According to DFT-PBE, hcp Li (-1% uniaxial strain along [11-20]) has a theoretical band gap of 0.0 eV. Experiment gives unstrained Li (bcc, Im-3m) a band gap of 0 eV (a metal, no gap).
At the DFT (r2SCAN) level, ordered Sn₀.₅Ge₀.₅ [F4̄3m, no. 216] (remark: without LO-TO splitting) shows a highest zone-center phonon frequency of 238 cm⁻¹.
According to DFT-PBEsol, In₂Ga₄ScAlSe₁₂ [P1, no. 1] has a density of 5.395 g/cm³, a mean distance to the nearest neighbour of 2.499 Å, a lattice constant a of 7.786 Å, a lattice constant b of 8.465 Å, a lattice constant c of 8.491 Å and a mean distance from the Se site to its first shell of neighbours of 2.587 Å.
At the EAM (force field) level, hexagonal close-packed Re (remark: without LO-TO splitting) shows a highest zone-center phonon frequency of 249 cm⁻¹.
At the DFT-PBEsol level, ordered AlP₀.₂₅As₀.₇₅ [P4̄3m, no. 215] (+2% uniaxial strain along [001], other dimensions held) (remark: without LO-TO splitting) shows a highest zone-center phonon frequency of 385 cm⁻¹.
At the DFT (LDA) level, cubic BaTiO₃ [Pm3̄m, no. 221] (+2% uniaxial strain along [001]) (remark: doubtful: the differences between the cells may be largely numerical noise or rounding) shows a mean electron effective mass of 0.54 electron masses. In experiments on unstrained BaTiO3 (phase not stated), the electron mass is 10 m_e (smallest effective mass, slightly oxygen-deficient).
At the PET-MAD-S 1.6 (machine-learned potential) level, Cs₂BaSnBr₂Cl₄ [I4/mmm, no. 139] shows a lowest optical phonon at the zone centre (negative if imaginary) of -45.07 cm⁻¹.
According to PET-MAD-S 1.6 (machine-learned potential), double perovskite Ba₂CaMoO₆ has a volume of 15 Å³ per atom. Experiment gives Ba2CaMoO6 (Fm-3m) a volume of 14.71 Å³/atom (diffraction).